Calculated properties

With r²SCAN, we obtain for CsCl-type RhGa an average volume per atom of 13.6 Å^3/atom. Measurements on it find a volume of 13.55 Å³/atom (diffraction).
With LDA, we obtain for the (10-11) surface of YbHg2 (P6/mmm) (10.6 Å film) a workfunction of 3.73 eV.
With HSE06, we obtain for an Ir atom occupying a Zn lattice site (site 2 of 2) in α-Zn$_3$V$_2$O$_8$ (1/6 substitution) a computed max. energy gap near E$_F$ of 1.527 eV, a computed occupied-unoccupied gap of 0.000 eV, a total spin moment per cell of 1 Bohr magnetons and a highest spin moment of any atom of 0.417 Bohr magnetons. When undoped Zn3V2O8 (Cmce) is measured, the band gap is 2.96 eV (powder, UV-vis absorption edge with integrating sphere).
With v2-sregTM, we obtain for a neutral Fe-site vacancy in intermetallic TiFe$_4$Zn (F$\bar{4}$3m) (24-atom supercell) (remark: doubtful) a mean density of states in a window of roughly ±0.4 eV centred on E$_F$ of 0.858 states/eV per atom, a spin polarisation near the Fermi level of -28.76 %, a total spin moment per cell of 26.3 Bohr magnetons and a highest spin moment of any atom of 2.257 Bohr magnetons.